Experimentally, NiSnF6 (R-3) has a volume of 13.18 Å³/atom (diffraction). According to vdW-DF-C09, NiSnF₆ (R3̄) (remark: doubtful: it relaxed to a cell whose proportions differ from the given one's by over 8%) has a V/N of 12 Å³/atom.

At the r²SCAN level, Mo2IrRh (P4/mmm) shows a V/N of 15 Å³/atom.

According to GGA-PBEsol, PdIn2 (I4/mcm) (+1.6% biaxial strain in the (100) plane) has a V/N of 20 Å³/atom.

At the r²SCAN level, La₂Al₂Se₃S (Pm) shows a V/N of 24 Å³/atom.

According to optB88-vdW, Ba₂OS (R3̄m) has a V/N of 27 Å³/atom.

According to HSE06+D3(BJ), Zn2TeCl2 (C2/m) has a V/N of 23 Å³/atom.

At the GGA-PBEsol level, MoAu6Al (P4/mmm) (remark: not the ground state) shows a V/N of 17 Å³/atom.

According to HSE, V2SiMoC4 (P3m1) (-1% biaxial strain in the (0001) plane) has a V/N of 11 Å³/atom.

At the PET-OMAD-S+D3(BJ) (machine-learned potential) level, In3GaSe4 (R3m) shows a V/N of 26 Å³/atom.

According to DFT-LDA, In3GaAlAs5 (R3m) has a V/N of 25 Å³/atom.

At the DFT-LDA level, HfSe₂ (R3̄m) ((0001)-plane biaxial strain: +1.5%) shows a V/N of 25 Å³/atom.

At the DFT-LDA level, Sb2Al3As5 (I-4m2) (at 3 GPa) shows a V/N of 24 Å³/atom.

As measured, unstrained Pd (Fm-3m) has a volume of 14.71 Å³/atom (diffraction). At the r2SCAN-L level, Pd (uniaxial strain ε = +0.8% along [111]) shows a V/N of 15 Å³/atom.

At the r2SCAN+SOC level, CrB-type YGe (Cmcm) (-3.6% uniaxial strain along [100]) shows a V/N of 22 Å³/atom.

At the r2SCAN+D4 level, InAlPAs (Pmm2) shows a V/N of 24 Å³/atom.

At the GGA-PBEsol level, Hg₂Zn₂Se₃Te (R3m) shows a V/N of 27 Å³/atom.